Simulation summary

When Y$_2$CuAs$_2$ (yttrium copper arsenide) (space group P6$_3$/mmc, #194) is calculated with PBEsol, the bulk elastic modulus is 97 GPa. When the La-Pd-Sn compound La$_2$Pd$_2$Sn (space group P4/mbm, #127) is calculated with SevenNet-l3i5 (machine-learned potential), the bulk elastic modulus is 71 GPa. We ran HSE06+D3(BJ) on Al2S3 (space group Cmc21) and found that its bulk elastic modulus is 52 GPa. When Pd2CuSn4 (space group R-3m) is calculated with PET-OMAD-S (machine-learned potential), the bulk elastic modulus is 92 GPa. We ran PBEsol on Au4Ag3Cd2 (space group C2/m) and found that its bulk elastic modulus is 132 GPa. When Pb$_2$SnS$_2$Se (space group P$\bar{3}$m1, #164) is calculated with SevenNet-l3i5 (machine-learned potential), the bulk elastic modulus is 51 GPa. Experiment gives FeSi (Pm-3m) a bulk modulus of 225 GPa (powder, experimental equation of state to 67 GPa). When FeSi (space group Pm-3m) is calculated with r2SCAN, the bulk elastic modulus is 268 GPa. We ran SevenNet-0 (machine-learned potential) on YScTa2O8 (space group P2) and found that its bulk elastic modulus is 144 GPa. When Al$_2$PAs (space group P$\bar{6}$m2, #187) is calculated with PET-OMAD-S (machine-learned potential), the bulk elastic modulus is 90 GPa. We ran EAM (force field) on W6Ni7 (space group R-3m) and found that its bulk elastic modulus is 212 GPa. We ran EAM (force field) on the Co-Ni-Pt-Pd compound Co$_2$NiPt$_7$Pd$_2$ (space group I4mm, #107) and found that its bulk elastic modulus is 254 GPa. When MgRh3In2 (space group Cmmm) is calculated with PET-OMAD-S (machine-learned potential), the bulk elastic modulus is 148 GPa. We ran PET-OMat-S (machine-learned potential) on Nb$_3$GaN (niobium gallium nitride) (space group Cmcm, #63) and found that its bulk elastic modulus is 186 GPa. We ran PET-OMat-S (machine-learned potential) on Fe4Si7Ge (space group Imm2) and found that its bulk elastic modulus is 128 GPa. When SrMgPd2 (space group R-3m) is calculated with PET-MAD-S 1.6 (machine-learned potential), the bulk elastic modulus is 49 GPa. We ran PBEsol on Cd$_5$S$_3$Te$_2$ (space group Imm2, #44) and found that its bulk elastic modulus is 51 GPa.